Calculated properties

Calculations on Fr₂Pb(NO₃)₂Cl₂ (space group I4₁/amd) with r2SCAN yield a magnitude of CQ(N) of 0.135 MHz, a highest pure quadrupole resonance frequency of nitrogen of 0.108 MHz, an electric field gradient Vzz at Cl of 8.43 ×10²¹ V/m², an EFG asymmetry parameter η at the Cl site of 0.30, a magnitude of CQ(Cl) of 16.7 MHz and a highest pure quadrupole resonance frequency of chlorine of 8.45 MHz. Calculations on Na₃Ba₃SbAs₂ (space group P6̄2m) with r²SCAN+rVV10 yield an energy separation between the two highest valence bands of 0.14 eV. In experiments on Au (Fm-3m), the band gap is 0 eV (a metal, no gap). With r2SCAN, we obtain for gold (space group R3̄m) a theoretical Eg (with SOC) of 0.00 eV. Calculations on C₉H₁₄EuN₃O₁₀S₃ (space group P1̄) with r²SCAN+rVV10 yield a magnetic moment at the Eu site of 6.00 Bohr magnetons. Calculations on Y₅Zn₂Te₂ (space group Cmce) with r²SCAN+rVV10 yield a Fermi-level DOS including spin-orbit effects of 0.62 per eV per atom. Calculations on ruthenium tribromide (space group Pmmn) with HSE06 yield a theoretical Eg of 1.10 eV. With r2SCAN, we obtain for AgBi(SO4)2 (space group R-3) a ⟨q_Bader⟩(Ag) of 0.81 e, a ⟨q_Bader⟩(Bi) of 2.20 e, a ⟨q_Bader⟩(S) of 4.05 e and a ⟨q_Bader⟩(O) of -1.39 e. With r2SCAN, we obtain for CrAg₃Au₁₂ (space group P4/mmm) a D(EF) of 0.29 per eV per atom.